{"compound": "rhombohedral MgSn(BO3)2", "space_group": "R-3, rhombohedral", "method": "r²SCAN", "net moment [μB/atom]": 0.00}
{"compound": "tetragonal magnesium germanium nitride", "space_group": "I-42d, tetragonal", "method": "r2SCANh", "volume [Å³/atom]": 11.6}
{"compound": "orthorhombic Rb2Hg3S4", "space_group": "Ibam, orthorhombic", "method": "r2SCAN+rVV10", "energy of formation [eV/atom]": -0.71}
{"compound": "tetragonal NpPd2Ge2", "space_group": "P4/nmm, tetragonal", "method": "GGA-PBEsol", "density [g/cm³]": 11.00, "states at Fermi level [per eV per atom]": 1.61}
{"compound": "CuV2O6", "space_group": "I4122", "method": "r²SCAN", "volume [Å³/atom]": 33.3}
{"compound": "FeB2O4", "space_group": "C2", "system": "element: Fe", "method": "PBEsol+U+V (U and V by linear response)", "largest moment of an atom by PBEsol+U+V [μB]": 3.37}
{"compound": "monoclinic CsAg2AuTe2", "space_group": "C2/m, monoclinic", "method": "r²SCAN", "density [g/cm³]": 6.46, "energy above competing phases [meV/atom]": 14, "cohesive energy [eV/atom]": 2.87}
{"compound": "rhombohedral scandium(III) chloride", "space_group": "R-3, rhombohedral", "method": "r2SCAN+rVV10", "density [g/cm³]": 2.46, "energy above competing phases [meV/atom]": -741, "cohesive energy [eV/atom]": 4.55, "lab value": "density 2.39 g/cm³ (D0_5 type), cohesive energy 4.45 eV per atom (heats of formation)"}
{"compound": "monoclinic hexavanadium tridecaoxide", "space_group": "C2/m, monoclinic", "method": "r²SCAN", "density [g/cm³]": 3.95, "energy above competing phases [meV/atom]": -18, "cohesive energy [eV/atom]": 6.01, "states at Fermi level [per eV per atom]": 0.23, "lab value": "density 3.92 g/cm³"}
{"compound": "cubic Cu3Mg4ThO12", "space_group": "Im-3, cubic", "method": "r²SCAN", "volume [Å³/atom]": 10.4}
{"compound": "La4As3", "space_group": "I-43d", "method": "r²SCAN", "energy of formation [eV/atom]": -1.53}
{"compound": "RbZn4As3", "space_group": "P4/mmm", "method": "HSE", "calculated least direct gap [eV]": 0.72, "lab value": "band gap 0.58 eV (polycrystal, Arrhenius fit of intrinsic resistivity above 595 K)"}
{"compound": "Mn2Co3Ge", "space_group": "P-3m1", "method": "r²SCAN", "largest atomic moment [μB]": 3.11, "magnetisation [T]": 1.52, "size of the spin polarisation at Fermi level [%]": 86, "lead of parallel spins over the best other order [meV per magnetic atom]": 53}
{"compound": "tetragonal CsHfO2F", "space_group": "P4/mmm, tetragonal", "method": "HSE", "net moment [μB/atom]": 0.00}
{"compound": "rhombohedral Mn2FeSbO6", "space_group": "R3, rhombohedral", "method": "r2SCAN+U", "density [g/cm³]": 5.61, "lab value": "Mn2FeSbO6 (ilmenite type, R-3): density 5.63 g/cm³"}
{"compound": "tetragonal CsMgSb", "space_group": "P4/nmm, tetragonal", "method": "GGA-PBE", "density [g/cm³]": 4.11, "energy above competing phases [meV/atom]": -226, "cohesive energy [eV/atom]": 2.23}
{"compound": "trigonal TiNbCSe", "space_group": "P-3m1, trigonal", "method": "GGA-PBE", "net moment [μB/atom]": 0.00}
{"compound": "triclinic Pt2C2O2Cl3", "space_group": "P1, triclinic", "system": "spin polarisation off", "method": "r2SCAN+D4", "energy of formation [eV/atom]": -0.62}
{"compound": "ThOTe", "space_group": "P4/nmm", "method": "HSE", "calculated band gap [eV]": 0.89, "lab value": "optical gap 1.45 eV (at an unstated temperature, by optical absorption, on a single crystal)"}
{"compound": "rhombohedral Li3Mg3Cu", "space_group": "R3m, rhombohedral", "method": "r²SCAN", "density [g/cm³]": 2.05, "cohesive energy [eV/atom]": 1.99, "states at Fermi level [per eV per atom]": 0.386}
{"compound": "hexagonal CaAlSn", "space_group": "P63/mmc, hexagonal", "method": "r²SCAN", "net moment [μB/atom]": 0.00}
{"compound": "TlMoF4", "space_group": "I41md", "method": "r2SCAN+U", "density [g/cm³]": 5.86, "energy above competing phases [meV/atom]": 119}
{"compound": "tetragonal Rb2LiYP2", "space_group": "P-4m2, tetragonal", "method": "r²SCAN", "calculated band gap [eV]": 2.15}
{"compound": "TaI2Cl2", "space_group": "Immm", "method": "r2SCAN+rVV10", "density [g/cm³]": 5.50, "energy above competing phases [meV/atom]": 124, "cohesive energy [eV/atom]": 3.76}
{"compound": "KCu3Cd(CN)6", "space_group": "P312", "method": "r²SCAN", "volume [Å³/atom]": 18.7}
{"compound": "Li3Fe(PO4)2", "space_group": "C2/m", "method": "r2SCAN+U+V (U and V by linear response)", "largest moment of an atom by r2SCAN+U+V [μB]": 4.09}
{"compound": "rhombohedral Mn4Co4NiSn", "space_group": "R-3m, rhombohedral", "method": "GGA-PBE", "volume [Å³/atom]": 12.6}
{"compound": "CdFeF6", "space_group": "P-1", "method": "r2SCAN+U", "net moment [μB/atom]": 0.50}
{"compound": "tetragonal RbKTlGa2", "space_group": "I4/mmm, tetragonal", "method": "HSE", "calculated band gap [eV]": 0.57}
{"compound": "cubic FeBe4Zn", "space_group": "F-43m, cubic", "method": "r²SCAN", "volume [Å³/atom]": 9.2}
{"compound": "cubic Hg3C2H2", "space_group": "I213, cubic", "method": "r2SCAN+rVV10", "energy of formation [eV/atom]": 0.65}
{"compound": "rhombohedral TlYSn2S4", "space_group": "R-3m, rhombohedral", "method": "r²SCAN", "density [g/cm³]": 5.23, "energy above competing phases [meV/atom]": 71, "cohesive energy [eV/atom]": 4.11}